We ran TM on Hf3S2Se2Te2 in P3m1 (-0.75% biaxial strain in the (0001) plane) and found that its calculated band gap is 0.00 eV.

Experimentally, PbTe (Fm-3m) has a band gap of 0.31 eV (direct). When rock-salt lead telluride in Fm3̄m is calculated with DFT-PBEsol, the calculated band gap is 0.65 eV.

Measurements on unstrained ZrSi2 (Cmcm) find a band gap of 0 eV (metallic, no gap). When zirconium disilicide (ZrSi₂) in Cmcm (biaxially strained by -1% in the (001) plane) is calculated with OFR2, the calculated band gap is 0.00 eV.

When ordered Cd₀.₇₅Zn₀.₂₅Te in Amm2 (+1.5% [100] uniaxial strain) is calculated with DFT-HSE06, the calculated band gap is 1.53 eV.

In experiments on Ag0.5Ga0.5Ge0.5Se2 (alloy, I-42d), the band gap is 1.86 eV. We ran evGW0@r²SCAN on AgGaGeSe₄ in I4̄ and found that its calculated band gap is 2.44 eV.

When AgZrRuRh in F4̄3m (keeping the MgZrRuRh lattice) is calculated with DFT-PBEsol, the calculated band gap is 0.00 eV.

We ran DFT-HSE06 on Sr₂Au in Pnnm (biaxially strained by -1.2% in the (010) plane) and found that its calculated band gap is 0.00 eV.

We ran DFT-HSE06 on ordered Sc₀.₆In₀.₄N in Immm and found that its calculated band gap is 2.30 eV.

When Te₂O₃F₂ in P1̄ (biaxially strained by -1% in the (001) plane) is calculated with r²SCAN+D3(BJ), the calculated band gap is 3.85 eV.

When SrPbSe₂ in R3̄m (keeping the BaPbSe₂ lattice) is calculated with RS-DDH, the calculated band gap is 2.12 eV.

In the lab, unstrained TiN (rock-salt (B1), Fm-3m) shows a band gap of 0 eV (a metal, no gap). We ran DFT-HSE06 on δ-titanium nitride ((111)-plane biaxial strain: +2%, cell clamped out of plane) and found that its calculated band gap is 0.00 eV.

When Cs3H2F in Immm (+1.5% biaxial strain in the (001) plane) is calculated with DFT-HSE06, the calculated band gap is 3.77 eV.